{"compound": "ZrSiGe2", "space_group": "R3m, rhombohedral", "method": "PET-OMat-S (machine-learned potential)", "cell volume per atom [Å^3/atom]": 24.9}
{"compound": "ThNi2", "space_group": "P6/mmm", "system": "on the lattice of ThCu2", "method": "r2SCAN", "DOS within ~0.2 eV of EF [states/eV per atom]": 1.171, "average vF [10⁵ m/s]": 2.758, "highest spin moment of any atom [Bohr magnetons]": 0.000}
{"compound": "YScBN3", "space_group": "C2/m, monoclinic", "method": "PBE", "remark": "doubtful", "CBM effective mass [m₀]": 0.27}
{"compound": "VMo3S8", "space_group": "Imm2, orthorhombic", "method": "PBE+D3(BJ)", "E_form [eV/atom]": -1.00}
{"compound": "Co2Pd", "space_group": "Cmcm, orthorhombic", "system": "spins ferromagnetic", "method": "PBEsol", "lattice parameter along the a axis [Å]": 2.590, "lattice constant b [Å]": 13.48, "c-axis lattice parameter [Å]": 4.148, "calculated density [g/cm3]": 10.29, "mean nearest-neighbor separation [Å]": 2.461}
{"compound": "Mo2SSe3", "system": "sheet", "method": "HSE06@PBE", "remark": "doubtful", "ionization energy [eV]": 5.38}
{"compound": "K2LaNdO4", "space_group": "I-4m2, tetragonal", "method": "PBEsol", "E_form [eV/atom]": -2.59}
{"compound": "tetragonal bismuth oxide bromide", "method": "r2SCAN+D3(BJ)", "remark": "without LO-TO splitting", "highest Γ-point phonon frequency [cm^-1]": 474}
{"compound": "Na3H6TaO7", "space_group": "R3, rhombohedral", "method": "MACE-MPA-0 (machine-learned potential)", "VRH shear modulus G [GPa]": 20.05, "aggregate Young's modulus Y (VRH) [GPa]": 50.61, "elastic stiffness constant C11 [GPa]": 56.68, "elastic stiffness constant C12 [GPa]": 21.18, "elastic stiffness constant C13 [GPa]": 20.37, "elastic stiffness constant C33 [GPa]": 86.87}
{"compound": "Sb2SeTe2", "system": "sheet, +2.4% biaxial strain in its plane", "method": "r2SCAN+D3(BJ)", "remark": "doubtful", "EA [eV]": 4.36}
{"compound": "copper(I) sulfide", "space_group": "I41/amd, tetragonal", "system": "+0.75% biaxial strain in the (001) plane", "experimental value": "unstrained Cu2S (P43212): volume = 15.02 Å³/atom (diffraction)", "method": "PET-MAD-S 1.6 (machine-learned potential)", "cell volume per atom [Å^3/atom]": 15.2}
{"compound": "Ni2CuAl", "space_group": "P3m1, trigonal", "method": "r2SCAN", "DOS within ~0.4 eV of EF [states/eV per atom]": 0.544}
{"compound": "Ni2SiAs", "space_group": "Pmn21, orthorhombic", "method": "r2SCAN", "remark": "doubtful: it relaxed to a cell whose proportions differ from the given one's by over 8%", "D(EF) [states/eV per atom]": 0.406}
{"compound": "aluminum nitride", "space_group": "F-43m, cubic", "experimental value": "AlN (P63mc): Poisson's ratio = 0.237 (ceramic, sintered, 4-6 um grains, 1-2% voids), Knoop hardness = 1200 kgf/mm² (ceramic, 100 g load), longitudinal speed of sound = 10400 m/s (single crystal, thickness extensional mode), transverse speed of sound = 6.396 km/s (single crystal, average of measured single-crystal elastic constants), Debye temperature = 988 K (300 K)", "method": "optB88-vdW", "νH": 0.239, "empirically estimated Vickers hardness [GPa]": 18.04, "vL (polycrystal) [km/s]": 10.49, "polycrystalline transverse sound velocity [km/s]": 6.143, "Debye temperature from elastic constants [K]": 918.8}
{"compound": "HgZnS2", "space_group": "Cm, monoclinic", "system": "-0.8% biaxial strain in the (001) plane", "method": "PBE", "calculated Eg (direct) [eV]": 0.437}
{"compound": "CdHgAsI", "space_group": "R3m, rhombohedral", "system": "+2.25% biaxial strain in the (11-20) plane", "method": "MACE-MPA-0 (machine-learned potential)", "cell volume per atom [Å^3/atom]": 35.9}
{"compound": "HfTiNbN3", "space_group": "P3m1, trigonal", "system": "-2.4% biaxial strain in the (0001) plane, other dimensions held", "method": "PBE", "remark": "doubtful", "d_max from N to its first coordination shell [Å]": 2.204}
{"compound": "HfVO4", "space_group": "I-4m2, tetragonal", "method": "LAK", "DOS within ~0.2 eV of EF [states/eV per atom]": 0.612, "spin polarization around the Fermi energy [%]": 100, "highest spin moment of any atom [Bohr magnetons]": 1.100}
{"compound": "GaAlP2", "space_group": "P3m1, trigonal", "method": "PBE", "elastic stiffness constant C33 [GPa]": 172.2, "elastic stiffness constant C44 [GPa]": 39.21, "νH": 0.249, "empirically estimated Vickers hardness [GPa]": 7.241, "vL (polycrystal) [km/s]": 6.745, "polycrystalline transverse sound velocity [km/s]": 3.898}
{"compound": "Pb5Se2Te3", "space_group": "C2/m, monoclinic", "system": "-1% biaxial strain in the (001) plane", "method": "PBEsol", "strain energy [meV/atom]": 2.035, "mean in-plane stress σ∥ (positive = tensile) [GPa]": -1.035}
{"compound": "MgCdZn2Se4", "space_group": "Pm, monoclinic", "method": "PBE", "shortest Zn–neighbor distance in the first coordination shell [Å]": 2.479, "d_max from Zn to its first coordination shell [Å]": 2.537}
{"compound": "Rb4TiSe4", "space_group": "P-43m, cubic", "method": "PBE", "CBM effective mass [m₀]": 1.76}
{"compound": "PdAu2In3", "space_group": "R3m, rhombohedral", "system": "at 4 GPa", "method": "r2SCAN", "(V − V0)/V0 [%]": -4.003}
{"compound": "rock-salt ScC", "space_group": "Fm-3m", "method": "r2SCAN", "DOS within ~0.2 eV of EF [states/eV per atom]": 0.674, "average vF [10⁵ m/s]": 5.954}
{"compound": "Na5Cl4Br", "space_group": "R-3m, rhombohedral", "system": "-0.75% biaxial strain in the (0001) plane", "method": "PBEsol", "lattice parameter along the a axis [Å]": 3.971, "c-axis lattice parameter [Å]": 49.35, "calculated density [g/cm3]": 2.488, "mean nearest-neighbor separation [Å]": 2.812, "shortest Na–neighbor distance in the first coordination shell [Å]": 2.801, "d_max from Na to its first coordination shell [Å]": 2.907}
{"compound": "In4Se3S", "space_group": "P-6m2", "method": "PBE+D3", "remark": "doubtful: it includes the strain energy of another functional's geometry", "energy difference ΔE with respect to the P3m1 arrangement having 17% dissimilar-atom pairs [meV/atom]": 0.068}
{"compound": "RbMnH3", "space_group": "Pm-3m, cubic", "method": "PBE0", "highest spin moment of any atom [Bohr magnetons]": 4.401}
{"compound": "GeSi5N8", "space_group": "Pm, monoclinic", "method": "PET-OMat-S+D3(BJ) (machine-learned potential)", "cell volume per atom [Å^3/atom]": 10.8}
{"compound": "cubic PbZrO3", "space_group": "Pm-3m", "system": "started as Pm-3m", "method": "HSE06@PBE", "calculated electronic band gap [eV]": 3.50}
{"compound": "Al8C3Ge3", "space_group": "C2/m", "system": "on the lattice of Al8C3Si3", "method": "r2SCAN", "calculated electronic band gap [eV]": 0.00}
{"compound": "FeNiB2", "space_group": "Pmn21", "system": "+2% biaxial strain in the (001) plane", "method": "PBEsol", "d_max from Ni to its first coordination shell [Å]": 2.219, "ε⊥ (normal to the (001) plane) [%]": -1.529}
{"compound": "PdNiSi2", "space_group": "P21/m, monoclinic", "system": "on the lattice of PdNiGe2", "method": "PBE", "mean nearest-neighbor separation [Å]": 2.414, "mean first-shell distance ⟨R⟩ for the Si site [Å]": 2.555}